Calculated properties

- SnGa₂MgO₆ (space group P3̄m1, No. 164): DD-RSH-CAM+SOC theoretical energy gap 3.48 eV
- Zn₃Sb₆SeS₂ (space group Cm, No. 8): HSE06+D3(BJ) theoretical energy gap 0.62 eV
- GaSc₃N₄ (space group Cmmm, No. 65), -1.5% biaxial strain parallel to (010), zero out-of-plane strain: DFT (r2SCAN) theoretical energy gap 0.86 eV
- ZnMgO₂ (space group R3̄m, No. 166), +3.6% [0001]/[112̄0] shear strain: hybrid DFT (HSE06) theoretical energy gap 4.41 eV; vs lab value: ZnMgO2 (alloy, P63mc): band gap = 4.5 eV (film)
- Sc₂SiGeO₇ (space group Cm, No. 8): EV93 relative permittivity ε_r (electronic contribution, averaged over directions) 3.556, n_∞ (orientational average) 1.886
- Rh₂MgCaO₂ (space group Fmmm, No. 69): MS-PBEl ΔE_f -0.94 eV atom⁻¹
- NaCdPTe4 (space group I-4): DFT (r2SCAN) conduction-band effective mass 1.49 mₑ
- AlZnAu₂In (space group P3m1, No. 156): LAK density of electronic states g(E) within roughly 0.2 eV on either side of the Fermi level 0.280 states/eV per atom